Calculated properties

r²SCAN run on MgBe2P2 (P-3m1) finished: ion-clamped dielectric constant (r²SCAN) = 8.63
r²SCAN run on orthorhombic CsCuSe (Cmcm) finished: ion-clamped dielectric constant (r²SCAN) = 4.03
r²SCAN run on cubic RbCaAlF6 (F-43m) finished: ion-clamped dielectric constant (r²SCAN) = 1.98
r²SCAN run on monoclinic TlAlF4 (C2/c) finished: ion-clamped dielectric constant (r²SCAN) = 2.77
r²SCAN run on monoclinic Li2Mg2GeO5 (P21) finished: ion-clamped dielectric constant (r²SCAN) = 2.81
r²SCAN run on rhombohedral NaInS2 (R-3m) finished: ion-clamped dielectric constant (r²SCAN) = 5.34
r²SCAN run on tetragonal Mg3GeSe4 (I4/mmm) finished: ion-clamped dielectric constant (r²SCAN) = 13.41
r²SCAN run on orthorhombic Sr3SnSe4 (Cmc21) finished: ion-clamped dielectric constant (r²SCAN) = 7.19
r²SCAN run on rhombohedral ordered CsI0.8Br0.2 (R-3m) finished: ion-clamped dielectric constant (r²SCAN) = 3.14
r²SCAN run on bridgmanite (MgSiO3) (Pnma) finished: ion-clamped dielectric constant (r²SCAN) = 3.18 [lab value: MgSiO3 (Pbca): electronic permittivity 2.76 (along a, 60 K, polarised infrared reflectance)]
r²SCAN run on CaCdB2O5 (Pc) finished: ion-clamped dielectric constant (r²SCAN) = 3.07
r²SCAN run on rhombohedral BiOI (R-3m) finished: ion-clamped dielectric constant (r²SCAN) = 6.98
r²SCAN run on Cs2SiH2Br4 (I4/mmm) finished: ion-clamped dielectric constant (r²SCAN) = 2.74
r²SCAN run on cubic K3TeF (Pm-3m) finished: ion-clamped dielectric constant (r²SCAN) = 3.37
r²SCAN run on elpasolite Cs2NaBiBr6 finished: ion-clamped dielectric constant (r²SCAN) = 3.35
r²SCAN run on monoclinic Al2S3 (Cc) finished: ion-clamped dielectric constant (r²SCAN) = 4.48
r²SCAN run on orthorhombic La2TiO5 finished: ion-clamped dielectric constant (r²SCAN) = 4.24
r²SCAN run on defect chalcopyrite CdGa2S4 (I-4) finished: ion-clamped dielectric constant (r²SCAN) = 5.40 [lab value: electronic permittivity 6.2 (along c, 300 K)]
r²SCAN run on orthorhombic K3TiS4 (Pmm2) finished: ion-clamped dielectric constant (r²SCAN) = 4.51
r²SCAN run on orthorhombic KAlICl3 (Pnma) finished: ion-clamped dielectric constant (r²SCAN) = 2.52
r²SCAN run on rock salt KCl (Fm-3m) finished: ion-clamped dielectric constant (r²SCAN) = 2.25 [lab value: electronic permittivity 2.1 (table mostly at 300 K)]
r²SCAN run on rhombohedral La2NbReN6 (R3) finished: ion-clamped dielectric constant (r²SCAN) = 12.64
r²SCAN run on orthorhombic ordered K0.5Li0.5F (Pna21) finished: ion-clamped dielectric constant (r²SCAN) = 1.93
r²SCAN run on orthorhombic La4N2S3 (Pnnm) finished: ion-clamped dielectric constant (r²SCAN) = 6.33